DFT results

When ZnPSe (Pmn21) is calculated with DFT-HSE06 (remark: doubtful: it includes the strain energy of another functional's geometry), the formation enthalpy is -0.1 eV per atom.
Experiment gives unstrained HfO2 (P21/c) a volume of 11.53 Å³/atom (diffraction). When tetragonal hafnium oxide ((100) plane strained biaxially by -1.2%) is calculated with DFT-r2SCAN, the volume is 11 Å³ per atom.
When monoclinic Nb2Ru2CN (Pm) is calculated with vdW-DF-cx, the density of electronic states g(E) within roughly 0.2 eV on either side of the Fermi level is 0.584 states/eV per atom.
We ran PET-OMAD-S (machine-learned potential) on monoclinic Sr3Ga2As4 (C2/m) and found that its lowest optical-branch frequency at the BZ center (negative for an imaginary mode) is 51.16 1/cm.
When monoclinic V2Fe (C2/c) (with the lattice vectors of Mn2Fe) is calculated with DFT-r2SCAN, the density of electronic states g(E) within roughly 0.2 eV on either side of the Fermi level is 1.043 states/eV per atom.
We ran PET-OMat-S (machine-learned potential) on In3GaN2As2 (Cmm2) and found that its volume is 21 Å³ per atom.
When Ag2Zn2In2Te3Se3 (P1) is calculated with DFT-r2SCAN (remark: doubtful: the gap is so narrow that the bands may be inverted), the hole effective mass (harmonic mean over directions) is 0.674 m_e.
When CrB2 (P6/mmm) is measured, a = 2.969 Å (hexagonal) and the density is 5.22 g/cm³ (pycnometry). When AlB2-type chromium diboride (P6/mmm) is calculated with DFT-r2SCAN, the a is 2.981 angstrom, the unit cell dimension c is 3.056 angstrom, the D_calc is 5.198 g/cc, the mean nearest-neighbor separation is 1.915 angstrom, the shortest Cr nearest-neighbour distance is 2.302 angstrom and the maximum first-shell Cr–neighbour separation r_max is 2.302 angstrom.